Computed values

Within PBE0@PBE, rock salt SrTe is found to have a calculated band gap Eg of 3.07 eV. Experimentally, it has a smallest direct gap of 3.6 eV (optical spectroscopy).

Ru2Al3 [I4/mmm, tetragonal] was studied in PBEsol, where its calculated band gap Eg equals 0.00 eV.

Within GW (G0W0@PBE), ScAl2N3 [P3m1, trigonal] (+3% uniaxial strain along [0001]) is found to have a calculated band gap Eg of 4.07 eV.

ZrWC2 [P-6m2, hexagonal] was studied in optB88-vdW, where its calculated band gap Eg equals 0.00 eV.

NaCl (at 8 GPa) was studied in GW (G0W0@PBE), where its calculated band gap Eg equals 8.94 eV. Experiment gives NaCl (Fm-3m) at ambient pressure a band gap of 8.97 eV.

GaAl2As2Sb [I-4m2, tetragonal] was studied in WC, where its calculated band gap Eg equals 0.85 eV.

Li3Sb [Fm-3m] (-1.5% uniaxial strain along [111]) was studied in HSE06@PBE, where its calculated band gap Eg equals 1.16 eV. In experiments on unstrained Li3Sb (β, Fm-3m), the band gap is 1.25 eV.

Within HSE06, berndtite (SnS2) [P-3m1, trigonal] (-3% biaxial strain in the (0001) plane) is found to have a calculated band gap Eg of 2.04 eV. As measured, SnS2 (P-3m1) has a band gap of 2.1 eV (n-type).

perovskite CsCdF3 was studied in GW (G0W0@PBE), where its calculated band gap Eg equals 6.16 eV.

LiAg [P-6m2, hexagonal] was studied in PBEsol, where its calculated band gap Eg equals 0.00 eV.

CdZnSe2 [P-4m2] was studied in HSE06@PBE, where its calculated band gap Eg equals 1.72 eV. In experiments on CdZnSe2 (alloy, F-43m), the band gap is 2.1 eV (experimental value quoted from Adachi's 2009 compilation).

wurtzite BP was studied in HSE06, where its calculated band gap Eg equals 1.78 eV. In experiments on BP (adamantine, F-43m), the band gap is 2.0 eV (300 K).

Within mBJ, fluorite CdF2 [Fm-3m, cubic] (+2.25% biaxial strain in the (001) plane, other dimensions held) is found to have a calculated band gap Eg of 6.49 eV. In the lab, unstrained CdF2 (cubic fluorite, Fm-3m) shows a band gap of 8.0 eV.

Within LDA, NbTa2 [P-3m1] is found to have a calculated band gap Eg of 0.00 eV.

Within PBEsol, Al (+1.6% biaxial strain in the (111) plane, other dimensions held) is found to have a calculated band gap Eg of 0.00 eV. As measured, unstrained Al (Fm-3m) has a band gap of 0 eV (a metal, no gap).

Within PBEsol, GaAl3N4 [I-42m] is found to have a calculated band gap Eg of 3.27 eV. Experimentally, Al0.75Ga0.25N (alloy, wurtzite, P63mc) has a band gap of 5.25 eV (film, 300 K, deep-UV photoluminescence).

B3 BeSe (at 20 GPa) was studied in HSE06, where its calculated band gap Eg equals 3.00 eV. Measurements on BeSe (F-43m) at ambient pressure find a band gap of 4.2 eV.

cubic Na3SbSe4 [I-43m, cubic] (+1.5% biaxial strain in the (001) plane) was studied in rSCAN, where its calculated band gap Eg equals 1.40 eV.

RbBiS2 [R-3m, rhombohedral] was studied in LDA, where its calculated band gap Eg equals 1.26 eV. When it is measured, the band gap is 1.36 eV (300 K, thermal gap).

Within PW91, blue gold (AuIn2) (-3% biaxial strain in the (001) plane) is found to have a calculated band gap Eg of 0.00 eV. When unstrained AuIn2 (Fm-3m) is measured, the band gap is 0 eV (a metal, no gap).

Al2BP3 [P3m1, trigonal] (-2.4% biaxial strain in the (0001) plane, other dimensions held) was studied in HSE06, where its calculated band gap Eg equals 1.30 eV.

delafossite CuGaO2 was studied in HSEsol, where its calculated band gap Eg equals 2.40 eV. In experiments on it, the band gap is 2.55 eV (powder, optical absorption).

Within PBEsol, Mo2AsB [P-6m2] (on the lattice of Mo2AsP) is found to have a calculated band gap Eg of 0.00 eV.

quartz (SiO2) [P3121, trigonal] (+2.4% biaxial strain in the (0001) plane) was studied in r²SCAN, where its calculated band gap Eg equals 6.31 eV. In the lab, unstrained SiO2 (quartz, P3121) shows a band gap of 9.0 eV (approximate).